DFT results

Al$_7$Cu$_2$Ni$_3$Co$_2$ in Amm2, #38 was studied in PET-OMat-S (machine-learned potential), where its cell volume per atom equals 12.2 Å³ per atom.
Within DFT (PBEsol), TlV$_2$Nb$_3$ in Cmmm, #65 is found to have a cell volume per atom of 16.8 Å³ per atom.
Within DFT (r2SCAN), TlCsSe$_2$ in I4/mcm, #140 is found to have a cell volume per atom of 34.9 Å³ per atom.
Within r2SCAN+SOC, Al$_3$CuInMg$_2$Ge$_2$ in Amm2, #38 is found to have a cell volume per atom of 17.9 Å³ per atom.
Within MACE-MPA-0+D3(BJ) (machine-learned potential), GaAl4N2P3 in I-4m2 is found to have a cell volume per atom of 15.4 Å³ per atom.
Within EAM (force field), AuTa$_3$ in P4/mmm, #123 (remark: doubtful: it relaxed to a cell whose proportions differ from the given one's by over 8%) is found to have a cell volume per atom of 18.4 Å³ per atom. In experiments on AuTa3 (Pm-3n), the volume is 17.78 Å³/atom (diffraction).
PtRuW$_2$ in I4/mmm, #139 was studied in DFT (PBEsol), where its cell volume per atom equals 14.7 Å³ per atom.
Within DFT (PBEsol), ZrAg$_3$NaSe$_4$ in P$\bar{4}$3m, #215 is found to have a cell volume per atom of 26.8 Å³ per atom.
Within DFT (r2SCAN), Pt$_2$YGe in Pnma, #62 is found to have a cell volume per atom of 18.2 Å³ per atom.
Mo$_2$TaSe$_6$ in Cm, #8 was studied in r2SCAN+D3(BJ), where its cell volume per atom equals 20.8 Å³ per atom.
Within DFT (r2SCAN), rocksalt MgO is found to have a cell volume per atom of 9.2 Å³ per atom. Experimentally, it has a volume of 9.34 Å³/atom (diffraction).
Within DFT (r2SCAN), WGaInO$_6$ in P$\bar{4}$2$_1$m, #113 is found to have a cell volume per atom of 11.3 Å³ per atom.
Within DFT (PBEsol), Cr$_2$WMo$_3$Nb$_2$N$_4$ in I4mm, #107 is found to have a cell volume per atom of 11.6 Å³ per atom.
Al$_2$InTlRh$_8$Sc$_4$ in I4/mmm, #139 was studied in PET-OMAD-S (machine-learned potential), where its cell volume per atom equals 15.4 Å³ per atom.
Zn$_2$SnGeW$_2$O$_{12}$ in P$\bar{3}$, #147 was studied in DFT (r2SCAN), where its cell volume per atom equals 10.7 Å³ per atom.
GaIr$_2$Ti in I4/mmm, #139 was studied in SOGGA, where its cell volume per atom equals 14.0 Å³ per atom.
TaSeS in Cm, #8 was studied in HSE06+D3(BJ), where its cell volume per atom equals 19.4 Å³ per atom.
CaSrS$_2$ in I4$_1$/amd, #141 was studied in MACE-MPA-0 (machine-learned potential), where its cell volume per atom equals 25.7 Å³ per atom.
Within DFT (r2SCAN), In$_4$Mn$_4$Nb$_3$Ta$_5$ in I4mm, #107 is found to have a cell volume per atom of 17.0 Å³ per atom.
BaPt$_2$GeBi in P2$_1$/m, #11 was studied in PET-MAD-S 1.6 (machine-learned potential), where its cell volume per atom equals 23.5 Å³ per atom.
Zn$_6$Ni$_5$Ir in Cmmm, #65 was studied in DFT (PBEsol), where its cell volume per atom equals 11.8 Å³ per atom.
Within rVV10, TeSe2 in C2/m is found to have a cell volume per atom of 28.6 Å³ per atom.
Nb2Au in Fmmm was studied in PET-OMat-S (machine-learned potential), where its cell volume per atom equals 17.9 Å³ per atom.
Within PET-OMAD-S (machine-learned potential), Bi$_6$Y$_5$La in C2/m, #12 is found to have a cell volume per atom of 31.3 Å³ per atom.